TiNbN2 (space group P63/mmc) was studied in r²SCAN (remark: the magnetic order is undecided), where its maximum local magnetic moment equals 0.11 Bohr magnetons, its magnetization equals 0.05 T, its modulus of the electron spin polarization P(EF) equals 2 % and its FM stabilisation energy against the most favourable competing order equals 1 meV per magnetic atom. L12 Pd3Ni was studied in r²SCAN, where its maximum local magnetic moment equals 1.05 Bohr magnetons, its magnetization equals 0.42 T, its modulus of the electron spin polarization P(EF) equals 71 % and its FM stabilisation energy against the most favourable competing order equals 77 meV per magnetic atom. Hf4AgCa23O32 (space group P2/m) was studied in r²SCAN, where its maximum local magnetic moment equals 0.38 Bohr magnetons, its magnetization equals 0.00 T and its FM stabilisation energy against the most favourable competing order equals -3 meV per magnetic atom. Within r²SCAN, Fe3Y (space group P63/mmc) is found to have a maximum local magnetic moment of 2.73 Bohr magnetons, a magnetization of 1.20 T, a modulus of the electron spin polarization P(EF) of 52 % and a FM stabilisation energy against the most favourable competing order of 59 meV per magnetic atom. Measurements on Fe3Y (R-3m) find an ordered moment of 1.77 μB (polycrystal, for Fe, 2 K, mean over Fe sites) and a net moment of 1.22 μB/atom (at a low temperature). Within r²SCAN+rVV10, SnNi5Lu (space group Pnma) (remark: the magnetic order is undecided) is found to have a maximum local magnetic moment of 0.38 Bohr magnetons, a magnetization of 0.13 T, a modulus of the electron spin polarization P(EF) of 21 % and a FM stabilisation energy against the most favourable competing order of -1 meV per magnetic atom. Ti3NbP3 (space group Pm-3m) was studied in r²SCAN, where its maximum local magnetic moment equals 0.42 Bohr magnetons, its magnetization equals 0.17 T, its modulus of the electron spin polarization P(EF) equals 30 % and its FM stabilisation energy against the most favourable competing order equals 10.1 meV per magnetic atom. Within r²SCAN, CdAgZr2 (space group P4/mmm) is found to have a maximum local magnetic moment of 0.52 Bohr magnetons, a magnetization of 0.00 T, a modulus of the electron spin polarization P(EF) of 0.00 % and a FM stabilisation energy against the most favourable competing order of -4 meV per magnetic atom. Within r²SCAN+rVV10, Fe2CaP2 (space group I4/mmm) is found to have a maximum local magnetic moment of 2.14 Bohr magnetons, a magnetization of 0.00 T, a modulus of the electron spin polarization P(EF) of 0.00 % and a FM stabilisation energy against the most favourable competing order of -33 meV per magnetic atom. NiAsO3 (space group P-31m) was studied in r²SCAN+U+rVV10, where its maximum local magnetic moment equals 1.70 Bohr magnetons, its magnetization equals 0.00 T and its FM stabilisation energy against the most favourable competing order equals -11 meV per magnetic atom. Within r²SCAN, SnPd3Mn2 (space group C2/m) (remark: the magnetic order is undecided) is found to have a maximum local magnetic moment of 4.19 Bohr magnetons, a magnetization of 0.00 T, a modulus of the electron spin polarization P(EF) of 0.00 % and a FM stabilisation energy against the most favourable competing order of -25 meV per magnetic atom. LiMn2Ni9 (space group P4/mmm) was studied in r²SCAN, where its maximum local magnetic moment equals 3.51 Bohr magnetons, its magnetization equals 1.11 T, its modulus of the electron spin polarization P(EF) equals 51 % and its FM stabilisation energy against the most favourable competing order equals 9 meV per magnetic atom. Fe4Ta4Si7 (space group I4/mmm) was studied in r²SCAN+rVV10, where its maximum local magnetic moment equals 1.55 Bohr magnetons, its magnetization equals 0.00 T, its modulus of the electron spin polarization P(EF) equals 0.00 % and its FM stabilisation energy against the most favourable competing order equals -23 meV per magnetic atom. Within r²SCAN+rVV10, Ba6In5N (space group R-3c) (remark: the magnetic order is undecided) is found to have a maximum local magnetic moment of 0.05 Bohr magnetons, a magnetization of 0.03 T and a modulus of the electron spin polarization P(EF) of 5 %. Within r²SCAN, CoMn3Sc2 (space group Cmcm) is found to have a maximum local magnetic moment of 3.43 Bohr magnetons, a magnetization of 0.30 T, a modulus of the electron spin polarization P(EF) of 15 % and a FM stabilisation energy against the most favourable competing order of -99 meV per magnetic atom. PdCd15Cu32O64 (space group P1) was studied in r²SCAN+U (remark: the magnetic order is undecided), where its maximum local magnetic moment equals 0.54 Bohr magnetons, its magnetization equals 0.02 T and its modulus of the electron spin polarization P(EF) equals 26 %. InTb3S (space group Pnma) was studied in r²SCAN+rVV10 (remark: 4f moments left out), where its maximum local magnetic moment equals 0.11 Bohr magnetons, its magnetization equals 0.00 T and its modulus of the electron spin polarization P(EF) equals 0.00 %.